Calculations on NiCo2Pt [P4/mmm] with EAM (force field) yield a shear modulus (Hill average) of 58.15 GPa, a Young's modulus (Hill average) of 158.9 GPa, an elastic constant C11 of 235.1 GPa, an elastic constant C12 of 176.3 GPa, an elastic constant C13 of 178.6 GPa and an elastic constant C33 of 241.4 GPa. Calculations on ZrNi2Al [Fm-3m] with HISS yield a density of states within about 0.2 eV of the Fermi level of 0.566 states/eV per atom and a mean Fermi velocity of 4.467 10⁵ m/s. With PBEsol, we obtain for Cs3RbAu2P2 [Pm] (+3% biaxial strain in the (001) plane) an energy relative to the unstrained cell of 2.498 meV/atom and a mean in-plane stress, positive in tension of 0.380 GPa. Calculations on AgZnInS3 [Cm] (on the lattice of AgCdInS3) with PET-OMat-S (machine-learned potential) yield a lowest optical phonon at the zone centre (negative if imaginary) of 44.08 cm⁻¹. With PBEsol, we obtain for Cr2Sn [I4/mmm] (remark: without LO-TO splitting) a highest zone-center phonon of 332 cm⁻¹. With PBEsol, we obtain for SrMgAu2Ga2 [P-3m1] a resistivity times mean free path, ρλ (in the basal plane) of 10.93 10⁻¹⁶ Ω m², a resistivity times mean free path, ρλ (along c) of 49.58 10⁻¹⁶ Ω m², a Poisson's ratio (Hill average) of 0.298, a longitudinal speed of sound in a polycrystal of 3.627 km/s, a transverse speed of sound in a polycrystal of 1.945 km/s and an elastic Debye temperature of 234.6 K. With HSEsol, we obtain for AuCuCoSn [P3m1] (at 5 GPa) a calculated band gap of 0.00 eV. Calculations on cubic boron monoarsenide [F-43m] with PBEsol yield a calculated band gap of 1.09 eV. When it is measured, the band gap is 1.83 eV (zincblende, single crystal, UV-Vis transmission). With r2SCAN, we obtain for MnAl5 [P-62m] (+1.5% biaxial strain in the (0001) plane, other dimensions held) a lowest optical phonon at the zone centre (negative if imaginary) of 176.3 cm⁻¹. With PET-OMat-S+D3(BJ) (machine-learned potential), we obtain for Zn3Se2Te [I-4m2] a shear modulus (Hill average) of 24.30 GPa, a Young's modulus (Hill average) of 63.85 GPa, an elastic constant C11 of 98.80 GPa, an elastic constant C12 of 26.73 GPa, an elastic constant C13 of 47.12 GPa and an elastic constant C33 of 74.71 GPa. With rVV10, we obtain for HfSnO [P3m1] (remark: without LO-TO splitting) a highest zone-center phonon of 380 cm⁻¹. Calculations on magnesium carbodiimide [R-3m] (+1% biaxial strain in the (11-20) plane, other dimensions held) with PBEsol yield an energy relative to the unstrained cell of 1.898 meV/atom and a mean in-plane stress, positive in tension of 3.092 GPa. With HSE06, we obtain for SiGe [P-3m1] a volume of 21.3 Å³ per atom. With r2SCAN, we obtain for VGa [Cmcm] a density of 7.199 g/cm³, a mean distance to the nearest neighbour of 2.527 Å, a lattice constant a of 2.687 Å, a lattice constant b of 10.04 Å, a lattice constant c of 4.126 Å and a mean distance from the V site to its 11 nearest neighbours of 2.727 Å. Calculations on Sc2PN [P4/mmm] (at 1.5 GPa) with optB88-vdW yield a lowest optical phonon at the zone centre (negative if imaginary) of -157.1 cm⁻¹. Calculations on BaLa2Se3 [P-3m1] (+1.2% shear strain between [11-20] and [0001]) with PET-MAD-S 1.6 (machine-learned potential) (remark: without LO-TO splitting) yield a highest zone-center phonon of 173 cm⁻¹.